Calculated properties

Nb₃Sb (niobium antimonide) (Pm3̄n, no. 223) / PET-OMAD-S (machine-learned potential) / atomic volume 18 Å^3/atom [experiment: volume = 18.19 Å³/atom (diffraction)]
NbW₆ intermetallic (Fmmm, no. 69), -0.5% uniaxial strain along [001] / PET-OMat-S (machine-learned potential) / atomic volume 16 Å^3/atom